According to hybrid DFT (HSE06), zinc-blende magnesium telluride ((001) biaxial strain, ε = -0.8%) has a calculated smallest direct gap of 3.270 eV. In experiments on unstrained MgTe (F-43m), the band gap is 3.6 eV.

According to rVV10, tricarbon disulfide (C3S2) (space group Cmce, No. 64) (P = 1 GPa) has a lowest optical phonon at the zone centre (negative if imaginary) of 33.72 cm⁻¹.